Si3GeO8 (Pmmm), +1% [100] uniaxial strain
functional: PET-OMat-S (machine-learned potential)
volume per atom: 8.5 Å³ per atom

FeCo9 (P-6m2)
functional: MACE-MPA-0 (machine-learned potential)
volume per atom: 11.0 Å³ per atom

Sn2GeSiN4 (Pmc21)
functional: GGA-PBEsol
volume per atom: 13.2 Å³ per atom

BaSrZr2S6 (P-6m2)
functional: GGA-PBE
volume per atom: 25.2 Å³ per atom

FePd (P63/mmc), +1% biaxial strain in the (0001) plane
functional: SevenNet-l3i5 (machine-learned potential)
volume per atom: 14.2 Å³ per atom

silicon dioxide (SiO2) (Ama2), -1% isotropic strain within the (100) plane
functional: Vashishta (force field)
volume per atom: 14.4 Å³ per atom
measured: unstrained SiO2 (P3121): volume 12.58 Å³/atom (diffraction)

HfTiSe4 (Pc)
functional: DFT-LDA
volume per atom: 20.7 Å³ per atom

Pt7NiGe2Si6 (Pm), +1.6% uniaxial strain along [100]
functional: SevenNet-0 (machine-learned potential)
volume per atom: 15.4 Å³ per atom

B2 TiRu (Pm-3m), +2.4% [110] uniaxial strain
functional: r²SCAN
volume per atom: 14.6 Å³ per atom
measured: unstrained TiRu (Pm-3m): volume 14.47 Å³/atom (diffraction)

Sr2ZrTaO6 (P4/mmm)
functional: GGA-PBEsol
volume per atom: 13.6 Å³ per atom

Ni2PtPd (C2/m), -3% biaxial strain in the (001) plane
functional: SevenNet-0 (machine-learned potential)
volume per atom: 13.2 Å³ per atom

Si (C2/m), -0.8% biaxial strain in the (001) plane
functional: modified Tersoff (force field)
volume per atom: 20.7 Å³ per atom
measured: unstrained Si (Fd-3m): volume 20.02 Å³/atom (298 K, diffraction)

TiTaCo3Al3 (Pmm2), at 1.5 GPa
functional: EAM (force field)
remark: doubtful: it relaxed to a cell whose proportions differ from the given one's by over 8%
volume per atom: 14.4 Å³ per atom

sodium bismuth sulfide (NaBiS2) (R-3m)
functional: PET-OMat-S (machine-learned potential)
volume per atom: 24.4 Å³ per atom

β-silicon carbide
functional: WC
volume per atom: 10.5 Å³ per atom
measured: volume 10.35 Å³/atom (diffraction)

TiWN (Cm), -2.25% biaxial strain in the (001) plane
functional: PET-OMAD-S (machine-learned potential)
volume per atom: 11.6 Å³ per atom

CaZnF2I2 (R-3m)
functional: GGA-PBE
volume per atom: 34.8 Å³ per atom

AlB2-type vanadium diboride, -3% isotropic strain within the (0001) plane
functional: BLYP
volume per atom: 7.9 Å³ per atom
measured: unstrained VB2 (P6/mmm): volume 7.82 Å³/atom (diffraction)

In5AlP6 (P-4m2), at 6 GPa
functional: GFN1-xTB (tight binding)
volume per atom: 23.8 Å³ per atom

HfZr2GeO8 (R-3m)
functional: MACE-MPA-0 (machine-learned potential)
volume per atom: 10.8 Å³ per atom

YSc3InN5 (Imm2), at 10 GPa
functional: GGA-PBEsol
volume per atom: 11.5 Å³ per atom

GaAl2BN4 (Cm)
functional: SevenNet-l3i5 (machine-learned potential)
volume per atom: 9.7 Å³ per atom

TaNbO4 (Cmmm), at 3 GPa
functional: GGA-PBE
volume per atom: 12.0 Å³ per atom

AgAlSSe (Cc), -0.75% isotropic strain within the (010) plane
functional: MACE-MPA-0 (machine-learned potential)
volume per atom: 23.4 Å³ per atom